| compound | symmetry | system | functional | remark | result | experiment |
|---|---|---|---|---|---|---|
| tetragonal Au<sub>5</sub>IrCr<sub>2</sub> | I4/mmm | - | WC | - | density of states within about 0.4 eV of the Fermi level 0.669 states/eV per atom; spin polarisation near the Fermi level 67.34 %; largest spin moment on one atom 3.453 μB | - |
| tetragonal Hg<sub>4</sub>MgSTe<sub>4</sub> | I-4m2 | P = 3 GPa | r²SCAN | - | lattice constant a 4.488 Å; lattice constant c 30.91 Å; density 7.303 g/cm³; mean distance to the nearest neighbour 2.700 Å; shortest distance from Hg to its first shell of neighbours 2.579 Å; longest distance from Hg to its first shell of neighbours 2.788 Å | - |
| MgSbSe2I | C2/m | -1.6% uniaxial strain along [100] | r²SCAN | - | volume 28.2 Å³ per atom | - |
| trigonal Al<sub>3</sub>Ru<sub>2</sub> | P-3m1 | - | MVS | - | density of states within about 0.2 eV of the Fermi level 0.354 states/eV per atom | - |
| monoclinic CuP<sub>2</sub> | P2<sub>1</sub>/c | - | r²SCAN | without LO-TO splitting | highest zone-center phonon 491 cm⁻¹ | CuP2 (monoclinic, P21/c): highest zone-centre phonon 496 cm⁻¹ (film, 300 K, Raman) |
| triclinic VCdAgSO<sub>3</sub> | P1 | lattice parameters set to AgZnVSO<sub>3</sub> values | PBEsol | doubtful | mean distance from the Cd site to its 3 nearest neighbours 2.167 Å | - |
| tetragonal ordered Cd<sub>0.6</sub>Hg<sub>0.4</sub>Se | I-4m2 | +2% strain applied along the [100] axis | r²SCAN | - | energy relative to the unstrained cell 1.481 meV/atom; uniaxial stress, positive in tension 0.815 GPa | - |
| tetragonal MgK<sub>2</sub>GeTe<sub>4</sub> | I-42m | lattice parameters set to K<sub>2</sub>MgSnTe<sub>4</sub> values | HSE06 | - | calculated smallest direct gap 1.595 eV | - |